When Ca2MgNSb (space group P4/mmm) is calculated with SCAN, the ΔHf is -1.08 eV per atom. We ran DFT (PBEsol) on hexagonal Zr₂Se (space group P6₃/mmc, No. 194) (+1% (112̄0) biaxial strain) and found that its density of states N(E) averaged over approximately EF ± 0.2 eV is 0.549 states/eV per atom, its E_strain is 2.888 meV atom⁻¹ and its half-trace of the in-plane stress tensor (compression negative) is 2.119 GPa. When NiSn2Pb2 (space group Immm) is calculated with rev-vdW-DF2, the density of states N(E) averaged over approximately EF ± 0.4 eV is 0.536 states/eV per atom. In experiments on HgS (F-43m), the volume is 25.05 Å³/atom (diffraction). When tetragonal HgS (space group P4₂/mnm, No. 136) is calculated with PET-OMAD-S (machine-learned potential), the V/N is 26.6 Å³ per atom. When monoclinic Zr₂PbGeS₆Se₂ (space group Cm, No. 8) is calculated with r2SCAN+D3(BJ) (remark: without LO-TO splitting), the highest-frequency Γ mode without LO–TO splitting is 533 cm^-1. When hexagonal RhAl₆Ge₂ (space group P6̄2m, No. 189) is calculated with DFT (PBEsol), the density of states N(E) averaged over approximately EF ± 0.2 eV is 0.210 states/eV per atom. When tetragonal Al₂TeSe₄ (space group I4/m, No. 87) (-1% axial strain in the [110] direction) is calculated with r2SCAN meta-GGA, the V/N is 26.7 Å³ per atom. We ran HSE06 hybrid DFT on Zr4InAl (space group P-6m2) and found that its density of states N(E) averaged over approximately EF ± 0.2 eV is 0.803 states/eV per atom, its Voigt–Reuss–Hill shear modulus is 54.85 GPa, its Young's modulus (Voigt–Reuss–Hill average) is 140.5 GPa, its c11 is 182.8 GPa, its c12 is 99.57 GPa and its c13 is 50.61 GPa. When tetragonal ordered Ti₁.₅Hf₀.₅In (space group P4/mmm, No. 123) is calculated with DFT (PBEsol) (remark: without LO-TO splitting), the highest-frequency Γ mode without LO–TO splitting is 226 cm^-1. When orthorhombic TaPd₂ (space group Immm, No. 71) (-0.75% axial strain in the [001] direction) is calculated with PET-OMat-S (machine-learned potential), the lowest Γ-point phonon frequency excluding acoustic modes (imaginary reported as negative) is 113.2 cm^-1. When monoclinic ZnGaAlS₂O₂ (space group C2, No. 5) (-1% (001) biaxial strain) is calculated with B1WC, the calculated E_gap is 2.58 eV. When trigonal YScCTe (space group P3̄m1, No. 164) is calculated with DFT (PBEsol), the density of states N(E) averaged over approximately EF ± 0.2 eV is 0.262 states/eV per atom, the Voigt–Reuss–Hill shear modulus is 60.21 GPa, the Young's modulus (Voigt–Reuss–Hill average) is 150.5 GPa, the c11 is 164.2 GPa, the c12 is 54.04 GPa and the c13 is 71.47 GPa.